Computed values

PBE0-1/3 gives SiSe2 (P21/c) (-3% uniaxial strain along [010]) a calculated band gap of 4.5 eV. Measurements on unstrained SiSe2 (phase not stated) find a band gap of 2.4 eV.
OFR2 predicts that AgCO3 (R-3c) (+3% biaxial strain in the (0001) plane) has a calculated band gap of 0.0 eV.
GFN1-xTB (tight binding) predicts that a 2D sheet of TiSSe (remark: doubtful: so small a gap may close between the k-points) has a calculated band gap of 0.1 eV.
LDA gives LiLuCl4 (lithium lutetium chloride) (I41/a) a calculated band gap of 4.5 eV.
PBEsol gives SnHf4S8Te2 (P3m1) a calculated band gap of 0.0 eV.
HSE06 gives CuAlTiSe4 (copper aluminum titanium selenide) (I-4) a calculated band gap of 1.9 eV.
HSE06 predicts that ordered Hf2.5Zr0.5CP (Amm2) has a calculated band gap of 0.0 eV.
PBEsol predicts that Ti4FeAl5 intermetallic (P4/mmm) (on the lattice of Mn4FeAl5) has a calculated band gap of 0.0 eV.
HSE06 predicts that Ba2CdWO6 (barium cadmium tungsten oxide) (Fm-3m) (on the lattice of Ba2MnWO6) has a calculated band gap of 3.9 eV.
PBEsol predicts that orthorhombic CrB (+3% shear strain between [001] and [010]) has a calculated band gap of 0.0 eV. In experiments on unstrained CrB (orthorhombic, Bf type, Cmcm), the band gap is 0 eV (metallic, no gap).
rMS-RPBEl gives UCo4Al intermetallic (F-43m) a calculated band gap of 0.0 eV.
LDA+SOC gives SeO2 (Aea2) a calculated band gap of 1.3 eV.
HSE12s predicts that TlHf2C MAX phase (+3% uniaxial strain along [0001], other dimensions held) has a calculated band gap of 0.0 eV.
HSE06 predicts that ordered RbAlSe1.5S0.5 (P1) (at 2 GPa) has a calculated band gap of 4.0 eV.
HSE06 gives Li2SOH2 (P1) (P1 order with 58% unlike pairs) a calculated band gap of 4.9 eV.
r2SCAN gives cubic GeTe (remark: doubtful: the gap is so narrow that the bands may be crossed or inverted) a calculated band gap of 0.1 eV. As measured, GeTe (distorted rock salt, R3m) has a band gap of 0.6 eV.
PBEsol+DMFT gives MnPt7 intermetallic (Cmmm) (+1.5% biaxial strain in the (001) plane) a calculated band gap of 0.0 eV.
PBEsol predicts that SrFe2ZrO6 (strontium iron zirconium oxide) (P4/mmm) has a calculated band gap of 0.0 eV.
M05-2X predicts that Zn5HgSSe5 (R3) has a calculated band gap of 4.5 eV.
HSE06@PBE predicts that NaSbS2 (C2/m) has a calculated band gap of 0.8 eV. Experiment gives NaSbS2 (C2/c) an optical gap of 1.73 eV (at room temperature, by diffuse reflectance, on a powder).
HSE06 predicts that SiO2 (P21/c) has a calculated band gap of 7.4 eV. Experimentally, SiO2 (amorphous, fused silica) has a band gap of 8.9 eV.
MN15-L predicts that Co2Ni3 (I4/mmm) (on the lattice of Rh2Ni3) has a calculated band gap of 0.0 eV.
MGGAC gives orthorhombic CsPbBr3 (Pnma) (-2.4% uniaxial strain along [010], other dimensions held) a calculated band gap of 3.7 eV.
HSE06 predicts that SnHgSeTe (R3m) has a calculated band gap of 0.0 eV.